{"formula": "C5MoSi3Ti", "sg": "P3m1", "xc": "HISS", "calculated band gap [eV]": 0.0}
{"formula": "Ga2Te3 (gallium(III) telluride)", "sg": "Cc", "xc": "HSE12", "calculated band gap [eV]": 1.7, "experiment": "Ga2Te3 (sphalerite, F-43m): band gap 1.35 eV (298 K)"}
{"formula": "ordered In0.25Al0.75P0.5Sb0.5", "sg": "C2", "xc": "LDA", "calculated band gap [eV]": 1.1}
{"formula": "sinoite (disilicon dinitride oxide)", "case": "+1.6% (100) biaxial strain", "xc": "r2SCAN+D3(BJ)-ATM", "calculated band gap [eV]": 5.5}
{"formula": "L12 CrPt3", "sg": "Pm-3m", "case": "+2.25% (110) biaxial strain", "xc": "r²SCAN", "calculated band gap [eV]": 0.0}
{"formula": "CuGaSn", "sg": "Fmmm", "xc": "r²SCAN", "calculated band gap [eV]": 0.0}
{"formula": "ordered AuAlS1.5Se0.5", "sg": "C2", "xc": "M06-SX", "calculated band gap [eV]": 2.9}
{"formula": "cubic copper nitride", "case": "+3% uniaxial strain parallel to [111]", "xc": "AM05", "remark": "doubtful: the gap is so narrow that the bands may be crossed or inverted", "calculated band gap [eV]": 0.0, "experiment": "unstrained Cu3N (anti-ReO3, Pm-3m): optical gap 1.92 eV (UV-vis absorption)"}
{"formula": "La3P2S", "sg": "C2/m", "xc": "HSE", "calculated band gap [eV]": 0.0}
{"formula": "AuNi2Sn", "sg": "Cmcm", "xc": "GGA-PBEsol", "calculated band gap [eV]": 0.0}
{"formula": "corundum-type indium sulfide", "case": "under biaxial strain of -3% in the (11-20) plane, other dimensions fixed", "xc": "HSE", "calculated band gap [eV]": 1.9, "experiment": "unstrained In2S3 (β, I41/amd): band gap 2.0 eV (direct)"}
{"formula": "elpasolite Cs2LiYCl6", "sg": "Fm-3m", "xc": "HSE06@PBE", "calculated band gap [eV]": 6.5, "experiment": "band gap 7.5 eV (estimate from optical spectroscopy)"}
{"formula": "Bi2CaCs2Mg", "sg": "P-4m2", "xc": "HSE", "calculated band gap [eV]": 1.2}
{"formula": "Cu2SiSe3", "sg": "Cmc21", "xc": "r²SCAN", "calculated band gap [eV]": 0.9}
{"formula": "Mg2Si", "sg": "Fm-3m", "case": "-1% biaxial strain in the (001) plane", "xc": "LC-ωPBE", "calculated band gap [eV]": 4.3, "experiment": "unstrained Mg2Si (antifluorite, Fm-3m): band gap 0.77 eV (0 K, indirect)"}
{"formula": "AsO5Ta", "sg": "P4/nmm", "case": "-1.2% uniaxial strain parallel to [110]", "xc": "GGA-PBEsol", "calculated band gap [eV]": 3.7}
{"formula": "Al3BN2P2", "sg": "P-4m2", "case": "+2.4% biaxial strain in the (001) plane", "xc": "LDA", "calculated band gap [eV]": 0.6}
{"formula": "Sr2PdO3", "sg": "Immm", "xc": "GGA-PBEsol", "calculated band gap [eV]": 0.2}
{"formula": "AgAuF6", "sg": "R-3", "xc": "r2SCAN+SOC", "calculated band gap [eV]": 0.8}
{"formula": "MoNi3", "sg": "Pmmm", "xc": "HSE", "calculated band gap [eV]": 0.0}
{"formula": "AgBi2La", "sg": "P4/nmm", "xc": "HSE", "calculated band gap [eV]": 0.0}
{"formula": "Hf5O6Zr", "sg": "P-6", "case": "strained +4.5% in shear between [1-100] and [0001]", "xc": "HISS", "remark": "doubtful", "calculated band gap [eV]": 0.3}
{"formula": "CGeSiSn", "sg": "P3m1", "case": "pressure: 5 GPa", "xc": "LDA", "calculated band gap [eV]": 0.0}
{"formula": "Hf3ScZr2", "sg": "P-62m", "xc": "sX-LDA", "calculated band gap [eV]": 0.0}